Calculated properties

## wurtzite GaAs in P63mc, +2.4% uniaxial strain along [0001]
GFN1-xTB (tight binding) results
lowest Γ-point phonon frequency excluding acoustic modes (imaginary reported as negative): 49.55 cm-1

## ordered PbZr0.5Ti0.5O3 in Pmm2
PBE results
lowest Γ-point phonon frequency excluding acoustic modes (imaginary reported as negative): 45.21 cm-1
average high-frequency dielectric constant: 6.144
static refractive index n(0) averaged over directions: 2.479
experimental value: PbZr0.5Ti0.5O3 (alloy, P4mm): refractive index = 2.54 (film, ellipsometry at 633 nm); PbZr0.5Ti0.5O3 (perovskite, P4mm): electronic permittivity = 5.64 (film, spectroscopic ellipsometry)

## WMo2Pt6 in C2/m
EAM (force field) results
lowest Γ-point phonon frequency excluding acoustic modes (imaginary reported as negative): 40.17 cm-1

## Cu3Ru in C2/m
PET-OMat-S (machine-learned potential) results
lowest Γ-point phonon frequency excluding acoustic modes (imaginary reported as negative): 105.7 cm-1

## paraelectric CsH2PO4
PBEsol results
remark: doubtful: two programs disagree under PBEsol
lowest Γ-point phonon frequency excluding acoustic modes (imaginary reported as negative): -424.2 cm-1

## Mg2AsBr in R3m
vdW-DF-cx results
lowest Γ-point phonon frequency excluding acoustic modes (imaginary reported as negative): 49.17 cm-1

## ordered InAs0.5Sb0.5 in P-4m2, on the lattice of In2PSb
LDA results
lowest Γ-point phonon frequency excluding acoustic modes (imaginary reported as negative): 36.79 cm-1

## Al2RuCo in P4/mmm, -1.5% uniaxial strain along [001]
MACE-MPA-0 (machine-learned potential) results
lowest Γ-point phonon frequency excluding acoustic modes (imaginary reported as negative): 167.6 cm-1

## CuScS2 in P3m1
PBEsol results
lowest Γ-point phonon frequency excluding acoustic modes (imaginary reported as negative): 108.7 cm-1
average high-frequency dielectric constant: 10.99
static refractive index n(0) averaged over directions: 3.316

## wurtzite InP
GFN1-xTB (tight binding) results
lowest Γ-point phonon frequency excluding acoustic modes (imaginary reported as negative): 46.28 cm-1

## ordered In0.5Ga0.5N in P3m1, -0.75% biaxial strain in the (0001) plane
LDA results
lowest Γ-point phonon frequency excluding acoustic modes (imaginary reported as negative): 105.1 cm-1

## NiPtV2Si2 in R3m
PET-OMat-S (machine-learned potential) results
lowest Γ-point phonon frequency excluding acoustic modes (imaginary reported as negative): 98.87 cm-1

## Cu2O in R-3m, +2.4% uniaxial strain along [1-100], other dimensions held
PBEsol results
lowest Γ-point phonon frequency excluding acoustic modes (imaginary reported as negative): 80.31 cm-1

## MgGeO3 in R32, on the lattice of MgSnO3
PBEsol results
lowest Γ-point phonon frequency excluding acoustic modes (imaginary reported as negative): 132.5 cm-1

## CsGaOS in Pmm2
PBE results
lowest Γ-point phonon frequency excluding acoustic modes (imaginary reported as negative): 37.83 cm-1

## half-Heusler NiHfSi, +2.25% uniaxial strain along [001], other dimensions held
optB86b-vdW results
lowest Γ-point phonon frequency excluding acoustic modes (imaginary reported as negative): 228.7 cm-1